First-principles data

intermetallic Co<sub>6</sub>IrPt in P4/mmm | PBEsol | mean atomic volume: 11.5 Å3/atom
Ga<sub>2</sub>AlCu<sub>4</sub>BS<sub>8</sub> in C2, -0.5% biaxial strain in the (001) plane | r2SCAN | mean atomic volume: 17.2 Å3/atom
Ni<sub>8</sub>Gd<sub>2</sub>SiGe in Immm | PET-OMat-S (machine-learned potential) | mean atomic volume: 14.0 Å3/atom
Hf2TiWC4 in C2/m | LDA | mean atomic volume: 10.8 Å3/atom
RbKCdO<sub>2</sub> (rubidium potassium cadmium oxide) in I4mm, +3% biaxial strain in the (001) plane | MACE-MPA-0+D3(BJ) (machine-learned potential) | mean atomic volume: 24.4 Å3/atom
Pb<sub>4</sub>SbBr<sub>5</sub> in C2/m | PBEsol | mean atomic volume: 35.9 Å3/atom
Si in R-3m | HISS+SOC (remark: doubtful: it relaxed to a cell whose proportions differ from the given one's by over 8%) | mean atomic volume: 13.8 Å3/atom; vs experiment: Si (Fd-3m): volume = 20.02 Å³/atom (diffraction)
intermetallic CoAu<sub>3</sub>Sn<sub>4</sub> in P-3m1 | HSE06 | mean atomic volume: 20.9 Å3/atom
BaCa<sub>3</sub>S<sub>4</sub> (barium calcium sulfide) in Cmmm | PBEsol | mean atomic volume: 24.9 Å3/atom
SnHgAg<sub>2</sub>Se<sub>2</sub>Te<sub>2</sub> in C2 | optPBE-vdW | mean atomic volume: 32.3 Å3/atom
intermetallic Sc<sub>2</sub>NiAl<sub>3</sub> in R-3m | HSE06 | mean atomic volume: 16.7 Å3/atom
intermetallic MgIr<sub>2</sub>Ga<sub>2</sub> in P4/mbm | r2SCAN | mean atomic volume: 15.1 Å3/atom